Calculated properties

formula & space group & system & observed & method & result \\
\hline
Bi$_{7}$Sb & R3m & -2% uniaxial strain along [0001] & - & DFT (r2SCAN) & energy relative to the unstrained cell 1.106 meV/atom; uniaxial stress, positive in tension -0.485 GPa \\
beta-V2N & P-31m & - & - & DFT (r2SCAN) & density of states within about 0.2 eV of the Fermi level 0.506 states/eV per atom \\
PbCdF$_{4}$ & P4/mmm & - & - & DFT (PBE) & energy of formation -2.27 eV/atom \\
Li4Au2GaPb & R3m & - & - & MACE-MPA-0 (machine-learned potential) & elastic constant C44 19.97 GPa \\
NbTi$_{3}$Si$_{2}$Ge$_{2}$ & Pm & +3% biaxial strain in the (001) plane & - & DFT (PBE) & lattice constant a 4.716 Å; lattice constant b 3.746 Å; lattice constant c 7.342 Å; density 5.606 g/cm³; mean distance to the nearest neighbour 2.600 Å; shortest distance from Ge to its first shell of neighbours 2.627 Å \\
Y2ScInN4 & P2/m & -2.4% biaxial strain in the (001) plane & - & hybrid DFT (HSE06) & calculated smallest direct gap 1.731 eV \\
Cu15Al4 & P4/mmm & -3% biaxial strain in the (001) plane & - & DFT (r2SCAN) & density of states within about 0.4 eV of the Fermi level 0.286 states/eV per atom; mean in-plane stress, positive in tension -5.406 GPa \\
molybdenum diphosphide & P6$_{3}$/mmc & - & - & PET-MAD-S 1.6 (machine-learned potential) & energy of formation 0.29 eV/atom \\
CoPt$_{2}$PdSi$_{4}$ & Pm & - & - & DFT-LDA & density of states within about 0.2 eV of the Fermi level 0.286 states/eV per atom \\
WMoRu$_{6}$ & P$\bar{6}$m2 & +3% biaxial strain in the (0001) plane & - & PET-OMat-S (machine-learned potential) & energy relative to the unstrained cell 37.95 meV/atom; mean in-plane stress, positive in tension 13.31 GPa \\
WMoS$_{2}$Te$_{2}$ & - & sheet & - & DFT (r2SCAN) & ionization energy 5.24 eV \\
spinel cadmium chromium selenide & Fd$\bar{3}$m & - & volume 22.07 Å³/atom (diffraction) & DFT (PBE) & volume 22.9 Å³/atom \\
Zn$_{4}$S$_{3}$Se & P3m1 & - & - & GLLB-SC & calculated smallest direct gap 2.899 eV \\
Nb$_{2}$ZrMoO$_{8}$ & Pmm2 & +1.5% uniaxial strain along [010] & - & r2SCAN+rVV10 & net moment 0.00 μB/atom \\
BeZn4Se5 & I-4m2 & - & - & PET-OMAD-S (machine-learned potential) & energy of formation -0.69 eV/atom \\
α-zirconium & - & +2% biaxial strain in the (10-10) plane & - & MACE-MPA-0 (machine-learned potential) & lowest optical phonon at the zone centre (negative if imaginary) 64.47 cm⁻¹ \\